orthorhombic Ti-Mn compound Ti3Mn (Immm), pressure: 6 GPa / DFT (LDA) / V/N 13.7 Å^3/atom
Mg2Cd3S5 (R3m), +1.5% biaxial strain in the (0001) plane / MS1 / V/N 25.0 Å^3/atom
Ca2Pd3Cu (R-3m) / r2SCAN+SOC / V/N 18.2 Å^3/atom
monoclinic Cu4SnSiS6 (Cm), -2.4% equibiaxial strain in (001) / hybrid DFT (HSE06) / V/N 18.5 Å^3/atom
tetragonal Cu2CdSiSe4 (I-42m) / PET-OMat-S+D3(BJ) (machine-learned potential) / V/N 22.1 Å^3/atom
stannite Cu2HgSnSe4 / DFT (r2SCAN) / V/N 24.7 Å^3/atom [expt.: volume 24.25 Å³/atom (diffraction)]
ilmenite-type ZnSnO3 (R-3) / WC / V/N 11.4 Å^3/atom
monoclinic Au-Ag-Ni-In compound Au2AgNiIn2 (C2), +3% equibiaxial strain in (010) / PET-OMat-S (machine-learned potential) / V/N 19.3 Å^3/atom